Simulation summary

Formula, Space group, System, lab value, Theory, Result
Ca₂N₂Br, C2/c, -, -, mBEEF, computed E_g 0.0 eV
Ni₄ZrHf₂Ge₂Si₂, Immm, -, -, GGA-PBEsol, bulk modulus B_0 181 GPa
Be₅Hg₂S₇, I4̄m2, -, -, r²SCAN, atomic volume 17 Å³/atom
SnZrLi₈O₈, Amm2, -, -, HSE, computed E_g 5.0 eV
post-perovskite MgSiO₃, -, under biaxial strain of -1% in the (001) plane, unstrained MgSiO3 (Pbca): volume = 10.39 Å³/atom (diffraction), rigid-ion Morse (force field), atomic volume 9 Å³/atom
Co₇Ru₅, P3m1, -, -, PET-OMat-S (machine-learned potential), "C44 101.4 GPa; isotropic Poisson ratio (VRH) 0.270; speed of sound (longitudinal, polycrystalline) 6.002 km/s; transverse sound velocity v_t of the polycrystalline aggregate 3.369 km/s; Debye temperature from elastic constants 484.6 K"
1T-PtS₂, P3̄m1, -, -, r2SCAN+D3(BJ), computed minimum vertical band gap 1.031 eV
Hf5Se9Te, P3m1, -1% biaxial strain in the (0001) plane, -, HSE06+D3(BJ), computed E_g 0.0 eV